{"formula": "Ca2ZnN2", "sg": "C2/m", "xc": "optB88-vdW", "average volume per atom [A^3/atom]": 16.5, "experimental value": "Ca2ZnN2 (I4/mmm): volume 16.26 Å³/atom (diffraction)"}
{"formula": "Cu3 Rh1 Ti4", "sg": "P4mm, tetragonal", "xc": "r²SCAN", "average volume per atom [A^3/atom]": 14.4}
{"formula": "Br4 Na1 Tl3", "sg": "Cmmm, orthorhombic", "xc": "MACE-MPA-0 (machine-learned potential)", "average volume per atom [A^3/atom]": 36.3}
{"formula": "B1 Co1 Pt1 Y2", "sg": "P4/mmm, tetragonal", "case": "(110) in-plane biaxial strain of +1.5%", "xc": "HSE06", "average volume per atom [A^3/atom]": 18.7}
{"formula": "Al1 In1 O6 W1", "sg": "P312, trigonal", "xc": "BEEF-vdW", "average volume per atom [A^3/atom]": 10.9}
{"formula": "Mg5 Sn2 Ti1", "sg": "C222, orthorhombic", "xc": "MACE-MPA-0 (machine-learned potential)", "average volume per atom [A^3/atom]": 21.6}
{"formula": "Nb3Co", "sg": "Fm-3m", "xc": "LDA", "average volume per atom [A^3/atom]": 15.2}
{"formula": "K4 S1 Se1", "sg": "P4/mmm, tetragonal", "xc": "PBEsol", "average volume per atom [A^3/atom]": 34.4}